According to GGA-PBEsol, YHfNO2 in I212121 has a bulk elastic modulus of 195 GPa. At the WC level, Co2GaGe in Fm-3m (+2.25% uniaxial strain along [111], other dimensions held) shows an average DOS within approximately ±0.2 eV of the Fermi level of 0.397 states/eV per atom, a mean Fermi speed of 4.651 10⁵ m/s, a spin polarization ratio near the Fermi energy of 33.05 %, a highest spin moment of any atom of 0.617 μB, a MAE (positive for easy axis) of -0.005 meV atom⁻¹ and a MCA energy density (+ easy axis, − easy plane) of -0.065 MJ/m³. At the r²SCAN+D4 level, YbCl2 in Pnnm shows a cell volume per atom of 26.2 A^3/atom. Experiment gives YbCl2 (Pbca) a volume of 25.61 Å³/atom (diffraction). At the GGA-PBEsol level, zincblende SnC shows a ρ of 6.805 g/cm^3, a mean nearest-neighbour (NN) spacing of 2.180 Å, a unit-cell edge length a of 5.034 Å and a minimum Sn–neighbor distance d_min of 2.180 Å.